Calculated properties

According to PBEsol, B2 CuZr (remark: without LO-TO splitting) has an ω_max(Γ) of 160 cm^-1. According to PET-OMAD-S+D3(BJ) (machine-learned potential), SbAlSe2Te (R3m) (with the lattice vectors of SbScSe2Te) (remark: without LO-TO splitting) has an ω_max(Γ) of 299 cm^-1. When WSSe (Janus 2H-type monolayer, P3m1) is measured, the highest zone-centre phonon is 423 cm⁻¹ (monolayer, 10 K, Raman). At the GFN1-xTB (tight binding) level, WSSe (P-6m2) (-1.6% isotropic strain within the (0001) plane) (remark: without LO-TO splitting) shows an ω_max(Γ) of 454 cm^-1. According to PBEsol, ordered In0.25Ga0.25Al0.5P (R3m) (remark: without LO-TO splitting) has an ω_max(Γ) of 456 cm^-1. At the rev-vdW-DF2 level, PbGeO2 (P4/nmm) (remark: without LO-TO splitting) shows an ω_max(Γ) of 496 cm^-1. According to vdW-DF-cx, Cs2FCl (R-3m) (remark: without LO-TO splitting) has an ω_max(Γ) of 192 cm^-1. According to PBEsol, ordered AlP0.5As0.5 (P3m1) (+3% isotropic strain within the (0001) plane) (remark: without LO-TO splitting) has an ω_max(Γ) of 402 cm^-1. At the PBE level, MgZnO2 (P3m1) (-1% uniaxial strain along [0001]) (remark: without LO-TO splitting) shows an ω_max(Γ) of 517 cm^-1. According to rigid-ion Morse (force field), Ba4ZrSnO8 (C2/m) (remark: without LO-TO splitting) has an ω_max(Γ) of 886 cm^-1. At the PBE level, BaPd2As2 (P4/mmm) (remark: without LO-TO splitting) shows an ω_max(Γ) of 207 cm^-1. According to PET-OMat-S (machine-learned potential), LuRh2InBi (I4mm) (remark: without LO-TO splitting) has an ω_max(Γ) of 205 cm^-1. According to PBE+D3(BJ), 1T-hafnium diselenide (applied [11-20]–[0001] shear of +1.5%) (remark: without LO-TO splitting) has an ω_max(Γ) of 219 cm^-1.